Simulation summary

crystal; symmetry; case; expt.; method; remark; result
Al1 Co1 Cu1 Ni1; Pmmm, no. 47; -; -; r2SCAN; -; volume 11.3 Å³ per atom
Au3 Sn1; I4/mmm, no. 139; -; -; MACE-MPA-0 (machine-learned potential); -; lowest optical phonon at the zone centre (negative if imaginary) 54.72 cm⁻¹
AlB2-type NbB2; P6/mmm; +3.6% biaxial strain in the (10-10) plane, other dimensions held; -; PBEsol; -; "density of states within about 0.2 eV of the Fermi level 0.383 states/eV per atom; mean Fermi velocity 7.494 10⁵ m/s; energy relative to the unstrained cell 49.03 meV/atom; mean in-plane stress, positive in tension 22.25 GPa"
Ni7 V1; Fm-3m, no. 225; -; -; PBEsol; -; formation energy -0.09 eV per atom
ordered Mg0.25Zn0.75Se; C2/m, no. 12; -; -; HSE06; -; "density 5.683 g/cm³; mean distance to the nearest neighbour 2.548 Å; lattice constant a 12.68 Å; lattice constant b 3.816 Å; lattice constant c 6.610 Å; β of the conventional cell 101.4 °"
zinc chloride; -; 2D sheet, ε_biax = +0.75% in plane; -; PET-OMAD-S (machine-learned potential); -; "energy relative to the unstrained cell 0.695 meV/atom; mean in-plane stress, positive in tension 0.408 N/m"
TiCuSi; P63/mmc; -; -; LDA (VWN); -; calculated band gap 0.00 eV
defect chalcopyrite mercury thiogallate; I-4, no. 82; -; a = 5.507, c = 10.23 Å (defect chalcopyrite, 298 K), density = 4.95 g/cm³ (direct experimental density, not x-ray); r2SCAN; -; "lattice constant a 5.586 Å; lattice constant c 10.26 Å; density 4.857 g/cm³; mean distance to the nearest neighbour 2.327 Å"
Mn1 Pd1 Pt1 Te6; P312, no. 149; -; -; PBEsol; -; "density of states within about 0.2 eV of the Fermi level 0.567 states/eV per atom; spin polarisation near the Fermi level -25.34 %; largest spin moment on one atom 2.774 μB"
Ag2 Ge1 Mg1 Se4; Fmm2, no. 42; -; -; MS1; doubtful: it includes the strain energy of another functional's geometry; energy relative to the I-4 order 16.39 meV/atom
NaFeAlH6; P312; +0.75% biaxial strain in the (0001) plane; -; TASK; -; calculated band gap 1.92 eV
dichromium boride; I4/mcm, no. 140; +1% [001] uniaxial strain; unstrained Cr2B (I4/mcm): volume = 9.67 Å³/atom (diffraction); HSE06; -; volume 9.1 Å³ per atom